compound, symmetry, case, functional, remark, result, expt.
HfSSe, -, "2D sheet, +2.25% equibiaxial in-plane strain", HSEsol, doubtful, ionization energy 6.34 eV, -
NbTe2, -, 2D sheet, r²SCAN, -, density of states within about 0.2 eV of the Fermi level 0.961 states/eV per atom, -
t-HfO2, -, -, MACE-MPA-0+D3(BJ) (machine-learned potential), -, bulk modulus 186 GPa, "HfO2 (PbCl2 type, Pnma): bulk modulus = 340 GPa"
epsilon-MoO3, -, -, rVV10, -, energy relative to the P21/c structure 25.72 meV/atom, -
MgS, "P63mc, #186", -, MACE-MPA-0 (machine-learned potential), -, volume 23.2 Å³ per atom, MgS (Fm-3m): volume = 17.61 Å³/atom (diffraction)
SnZrSe4, -, 2D sheet, GGA-PBEsol, -, work function 5.80 eV, -
Ni5Pd3Ge2Si2, "P3m1, #156", -, PET-OMat-S (machine-learned potential), -, shear modulus (Hill average) 34.23 GPa; Young's modulus (Hill average) 94.28 GPa; elastic constant C11 246.6 GPa; elastic constant C12 179.4 GPa; elastic constant C13 115.2 GPa; elastic constant C33 100.9 GPa, -
Li2Co3NbO8, R-3m, -1% uniaxial strain along [1-100], GGA-PBE, -, volume 9.8 Å³ per atom, -
AlPt2Co, "R3m, #160", -, EAM (force field), -, bulk modulus 199 GPa, -
ordered ZrBr2.5Cl1.5, "P1, #1", -, LDA, -, volume 28.3 Å³ per atom, -
La2RuAlO6, P4/mmm, at 8 GPa, GGA-PBEsol, -, volume 11.0 Å³ per atom, -
ZrSSe, -, "sheet, +3% biaxial strain in its plane", PET-OMat-S (machine-learned potential), -, "energy relative to the unstrained cell 17.06 meV/atom; mean in-plane stress, positive in tension 2.135 N/m", -
NiZrSi2, "Pmn21, #31", +0.8% biaxial strain parallel to (001), GGA-PBE, -, "density of states within about 0.2 eV of the Fermi level 0.287 states/eV per atom; energy relative to the unstrained cell 1.520 meV/atom; mean in-plane stress, positive in tension 2.177 GPa", -
ordered Rb0.5Li0.5BiO2, "C2, #5", -, SevenNet-0+D3(BJ) (machine-learned potential), -, volume 19.3 Å³ per atom, -
AlCu, "R-3m, #166", -, revPBE, -, volume 14.0 Å³ per atom, AlCu (C2/m): volume = 14.03 Å³/atom (diffraction)
MoNb2ZrN4, "Cm, #8", +3% biaxial strain parallel to (100), r²SCAN, -, volume 11.5 Å³ per atom, -
ordered TiNiGe0.5Si1.5, "Pm, #6", keeping the Hf2Ni2GeSi3 lattice, GGA-PBEsol, -, mean distance to the nearest neighbour 2.456 Å; mean distance from the Ti site to its 12 nearest neighbours 2.852 Å, -
ordered Ge0.25Si0.75O2, "Immm, #71", -, GW (G0W0 from PBEsol), -, computed smallest direct gap 6.581 eV, -
SnPdTh, "F-43m, #216", -, GGA-PBEsol, -, volume 25.2 Å³ per atom, -
Sn2PbBaS4, "C2/m, #12", +1.5% biaxial strain parallel to (010), GGA-PBEsol, -, computed band gap 0.83 eV, -
Na6SbBi, P-6m2, -, HSE06+D3(BJ), -, computed band gap 0.47 eV, -
CuCo5Ru, "P-6m2, #187", shear strain of +3.6% between the [0001] and [1-100] directions, GGA-PBE, -, magnetic moment 1.04 μB per atom, -
SnAl2MgO6, "P-3m1, #164", -1% biaxial strain parallel to (0001), vdW-DF2, -, volume 12.1 Å³ per atom, -
HfSr2GeO6, "Fm-3m, #225", -, r2SCAN+D3(BJ)-ATM, doubtful, hole mass (harmonic mean over directions) 1.183 m_e, -